Computed values

At the r2SCAN level, Sc3Hf2ZrIr6 (Cmmm) shows a volume of 17 Å³/atom.
At the BEEF-vdW level, tetragonal ZnLuAlSe4 (I-4) shows a volume of 29 Å³/atom.
According to SevenNet-l3i5 (machine-learned potential), trigonal Cs2LiCoF6 (P-3m1) has a volume of 18 Å³/atom.
According to PBEsol, tetragonal NbWMn2 (P4/mmm) (P4/mmm configuration, 67% heteroatomic pairs) has a volume of 13 Å³/atom.
At the HISS level, monoclinic Zr4Ir4Si3Ge (Pm) (uniaxial [100] strain of -4.5%) shows a volume of 16 Å³/atom.
At the r2SCAN level, tetragonal V8Cr (I4/mmm) shows a volume of 13 Å³/atom.
According to PBEsol, VB3 (R-3m) (+0.8% uniaxial strain along [1-100]) has a volume of 8 Å³/atom.
At the PBEsol level, orthorhombic MgBe3S3Se (Pmm2) shows a volume of 17 Å³/atom.
At the rVV10 level, monoclinic PdNb2S6 (C2/m) (uniaxial [010] strain of -1%) shows a volume of 20 Å³/atom.
According to r2SCAN, rhombohedral SrMg2Au2In2 (R-3m) has a volume of 24 Å³/atom.
According to HSE06, monoclinic GdC2 (gadolinium dicarbide) (C2/m) has a volume of 14 Å³/atom.
At the PET-MAD-S 1.6+D3(BJ) (machine-learned potential) level, triclinic C7H7ClO4 (P-1) (under 0.5 GPa) shows a volume of 10 Å³/atom. Experimentally, C7H7ClO4 (P-1) at ambient pressure has a volume of 10.36 Å³/atom (120 K, diffraction).
At the LDA level, tetragonal Sc2FeAl4Sn2 (I4/mmm) shows a volume of 18 Å³/atom.
At the SevenNet-0 (machine-learned potential) level, monoclinic CoGe2 (cobalt digermanide) (C2/m) shows a volume of 15 Å³/atom.
According to PBEsol, Ta5Zn3 (I4/mcm) has a volume of 16 Å³/atom.
At the r2SCAN level, tetragonal TaMnPd6 (P4/mmm) (under 15 GPa) shows a volume of 14 Å³/atom.